Measurements on Be3Mn4Si3O12S (P-43n) find a = 8.236 Å (diffraction). Calculations on cubic Be₃Mn₄Si₃O₁₂S [No. 218] with r²SCAN+D3 (remark: D3 may have made this false) yield a lattice parameter a of 8.230 Å.
In the lab, RuO2 (P42/mnm) shows a formation enthalpy of -305 kJ/mol, or -1.054 eV/atom. With r²SCAN+rVV10, we obtain for cubic RuO₂ [No. 205] a formation energy of -1.18 eV atom⁻¹.
When Y3Al5O12 (Ia-3d) is measured, the bulk modulus is 178.2 GPa (ceramic). Calculations on YAG (Y3Al5O12) [Ia-3d] with MS2 yield a bulk modulus K of 185 GPa.
Experimentally, SnSe2 (P-3m1) has a volume of 25.64 Å³/atom (diffraction). Calculations on CdI2-type SnSe₂ with HSE06+D3 yield an atomic volume of 24.6 A^3/atom.
With r²SCANh, we obtain for monoclinic As₂Te₃ a c33 of 31.4 GPa, a c44 of 24.6 GPa and a c66 of 6.5 GPa.
In the lab, Tm (P63/mmc) shows a = 3.538, c = 5.551 Å (hcp, 298 K). With revTPSS, we obtain for hcp Tm [P63/mmc] a lattice parameter a of 3.513 Å and a cell parameter along the c axis of 5.457 Å.
When YS (Fm-3m) is measured, the longitudinal speed of sound is 5794 m/s (NaCl type, polycrystal), the transverse speed of sound is 3.18 km/s (from the elastic constants, on a single crystal) and the Debye temperature is 387 K (NaCl structure, from elastic constants, from measured elastic constants). With RPBE, we obtain for B1 YS a P-wave velocity of 5.52 km s⁻¹, a speed of sound (shear) of 2.95 km s⁻¹ and a characteristic Debye temperature Θ of 333 K.
In the lab, CuO (C2/c) shows a volume of 10.13 Å³/atom (diffraction). With vdW-DF-cx, we obtain for tenorite (CuO) an atomic volume of 10.8 A^3/atom.
With HSE06+D3, we obtain for monoclinic FeTe₂O₅Br [No. 14] (remark: D3 may have made this false) a calculated smallest direct band-gap energy Eg,dir of 2.95 eV.
With r²SCAN, we obtain for C15 YFe₂ [No. 227] a cohesive energy E_coh of 4.44 eV atom⁻¹.
As measured, CaAl4O7 (C2/c) has a = 12.886, b = 8.883, c = 5.442 Å (295 K, powder X-ray diffraction, on the paper's own axes). With vdW-DF2, we obtain for grossite CaAl₄O₇ a lattice parameter a of 12.995 Å, a b of 9.012 Å, a cell parameter along the c axis of 5.552 Å and a β angle of 105.13 °.
With r²SCAN, we obtain for chalcopyrite CdGeAs₂ [No. 122] a speed of sound (shear) of 2.37 km s⁻¹.
Calculations on brown phase BaNd₂CuO₅ with GGA-PBE (remark: in its own antiferromagnetic order; 4f moments left out) yield a net magnetic moment μ of 0.00 Bohr magnetons per atom.
Experimentally, KCl (Fm-3m) has a highest zone-centre phonon of 145.4 cm⁻¹. Calculations on rock-salt KCl [No. 225] with revTPSS (remark: without LO-TO splitting) yield an ω_max(Γ) of 127 cm^-1.
In the lab, Ti2AlN (P63/mmc) shows a = 2.989, c = 13.615 Å (powder, XRD). With GGA-PBE, we obtain for Ti₂AlN MAX phase a lattice parameter a of 2.993 Å and a cell parameter along the c axis of 13.639 Å.
Experiment gives Cu2CdSnSe4 (I-42m) a band gap of 0.89 eV. With r²SCANh, we obtain for stannite-type Cu₂CdSnSe₄ a calculated smallest direct band-gap energy Eg,dir of 0.56 eV.